Formula & Space group & Method & V/N [Å3/atom] & measured \\
\hline
barium zirconate (BaZrO3) & R-3c & PBEsol & 14.6 & BaZrO3 (Pm-3m): volume 14.73 Å³/atom (diffraction) \\
Zr2TiPt4Si4 & Immm & HSE06 & 15.9 & - \\
Ti4BiN2S & P-6m2 & PET-OMAD-S (machine-learned potential) & 13.4 & - \\
YLu5Al2N2 & I4/mmm & MACE-MPA-0 (machine-learned potential) & 20.3 & - \\
calcium metagermanate (CaGeO3) & R-3 & PBEsol & 11.6 & CaGeO3 (Pnma): volume 10.32 Å³/atom (diffraction) \\
MgZnNa4Si2Se8 & Amm2 & PBEsol & 26.5 & - \\
FrGaSSe & P-1 & PBEsol & 32.6 & - \\
Zn3SnSe4 & I-42m & PET-OMAD-S (machine-learned potential) & 25.6 & - \\
Ga3NPAs & Imm2 & HSE06 & 17.7 & - \\
PrZnSbO & P4/nmm & SevenNet-0 (machine-learned potential) & 21.5 & - \\
YSc2Hf3C6 & C2/m & r²SCAN & 13.2 & - \\
cadmium metaniobate (CdNb2O6) & C2/m & MS-PBEl & 13.8 & - \\